MACE-MPA-0+D3(BJ) (machine-learned potential) run on Zn3CdSe4 in I-42m finished: bulk modulus = 26 GPa
PBE0@PBE run on monoclinic Mg3Cd3Te5Se in Cm finished: theoretical band gap = 2.8 eV
DFT-PBE run on orthorhombic Ag3Cl2Br in Immm, substitutional magnesium on the silver site (MgAg) (site 1 of 2), 1 in 15 finished: theoretical largest gap near EF = 0.846 eV, theoretical energy of the lowest unoccupied state relative to the highest occupied state = 0.000 eV
DFT-PBEsol run on hexagonal RbBa2PCl2 in P-6m2 finished: mean atomic volume = 35 Å³ per atom
PET-OMat-S (machine-learned potential) run on vacancy-ordered double perovskite Cs2WCl6 in Fm-3m, (110) facet, 7.2 Å film finished: specific surface energy = 0.1 J m-2
DFT (LDA) run on SiSn in Pmma, (100) surface, 12.4 Å film, hydrogen-capped finished: conduction band minimum below the vacuum level = 3.8 eV
rev-vdW-DF2 run on hexagonal HfSeTe in P-6m2 finished: lattice parameter a = 3.746 angstrom, c-axis length = 13.52 angstrom
DFT-PBE run on D019 Mg0.25Cd0.75, (0001) facet, 10.1 Å film finished: ⟨dNN⟩ = 3.146 angstrom, slab thickness d between the centres of the outermost atoms = 7.995 angstrom, separation of the closest pair of atoms = 3.133 angstrom
r²SCAN+D3(BJ) run on monoclinic Bi2S3 in C2/m finished: theoretical band gap = 1.0 eV [expt.: Bi2S3 (orthorhombic, Pnma): band gap = 1.3 eV]
DFT (r2SCAN) run on tetragonal LaMn2Si2 in I4/mmm, (101) facet, 7.4 Å film finished: N(E) within ~0.2 eV of EF = 0.538 states/eV per atom, spin polarization around the Fermi energy = 9.23 %, largest local magnetic moment (spin contribution) = 3.202 μ_B
DFT-PBE run on Ruddlesden–Popper Sr3Ti2O7 in I4/mmm, N substituting for O (site 3 of 3), 14.3% N finished: lattice parameter a = 3.946 angstrom, c-axis length = 20.64 angstrom, ⟨dNN⟩ (dopant site, 2-fold coordination) = 2.020 angstrom, ΔV_atom/V_atom = 1.403 %
r²SCAN+rVV10 run on orthorhombic WGeSi in Cmcm, (001) facet, 11.6 Å film finished: N(E) within ~0.2 eV of EF = 0.562 states/eV per atom